DFT results

Task: estimate the MACE-MPA-0+D3(BJ) (machine-learned potential) result for CuPt-ordered GaP$_{0.5}$As$_{0.5}$ (space group R3m) (remark: without LO-TO splitting).
Answer: top zone-centre optical mode 348 cm⁻¹

Q: What does MACE-MPA-0 (machine-learned potential) give for VZrN (space group Pmn2$_{1}$) (remark: without LO-TO splitting)?
A: The top zone-centre optical mode is 454 cm⁻¹.

Task: estimate the GGA-PBEsol result for ordered Hf$_{0.5}$Zr$_{0.5}$O$_{2}$ (space group I4$_{1}$/a) (remark: without LO-TO splitting).
Answer: top zone-centre optical mode 699 cm⁻¹

Q: What does GGA-PBE give for ordered Ba$_{0.5}$Sr$_{0.5}$Al$_{4}$ (space group Cmmm) (+1.6% uniaxial strain along [100], other dimensions held) (remark: without LO-TO splitting)?
A: The top zone-centre optical mode is 344 cm⁻¹.

Task: estimate the MACE-MPA-0+D3(BJ) (machine-learned potential) result for GeC (space group P63/mmc) (remark: without LO-TO splitting).
Answer: top zone-centre optical mode 737 cm⁻¹

Task: estimate the GGA-PBEsol result for K4ZnP2 (space group R-3m) (+1% biaxial strain in the (0001) plane, other dimensions held) (remark: without LO-TO splitting).
Answer: top zone-centre optical mode 412 cm⁻¹
Measurements on unstrained K4ZnP2 (R-3m) find a highest zone-centre phonon of 415 cm⁻¹ (powder, far-infrared absorption).

Q: What does SevenNet-0+D3(BJ) (machine-learned potential) give for MgGeO$_{3}$ (space group R32) (remark: without LO-TO splitting)?
A: The top zone-centre optical mode is 719 cm⁻¹.
Experiment gives MgGeO3 (R-3) a highest zone-centre phonon of 722 cm⁻¹ (powder, Raman and infrared spectroscopy).

Q: What does PET-MAD-S 1.6 (machine-learned potential) give for Ti$_{4}$C$_{3}$N (space group Pm$\bar{3}$m) (+1.5% uniaxial strain along [001]) (remark: without LO-TO splitting)?
A: The top zone-centre optical mode is 596 cm⁻¹.

Q: What does MACE-MPA-0 (machine-learned potential) give for TiSiO$_{4}$ (space group P321) (remark: without LO-TO splitting)?
A: The top zone-centre optical mode is 1123 cm⁻¹.

Task: estimate the MACE-MPA-0 (machine-learned potential) result for Ge$_{2}$AlTaO$_{6}$ (space group P4/mmm) (remark: without LO-TO splitting).
Answer: top zone-centre optical mode 753 cm⁻¹

Task: estimate the r²SCAN result for WC-type MoP (-2% biaxial strain in the (10-10) plane) (remark: without LO-TO splitting).
Answer: top zone-centre optical mode 429 cm⁻¹
In experiments on unstrained MoP (P-6m2), the highest zone-centre phonon is 409 cm⁻¹ (single crystal, Raman at room temperature).

Q: What does PET-MAD-S 1.6 (machine-learned potential) give for rock-salt CaTe (space group Fm-3m) (-1% uniaxial strain along [001]) (remark: without LO-TO splitting)?
A: The top zone-centre optical mode is 169 cm⁻¹.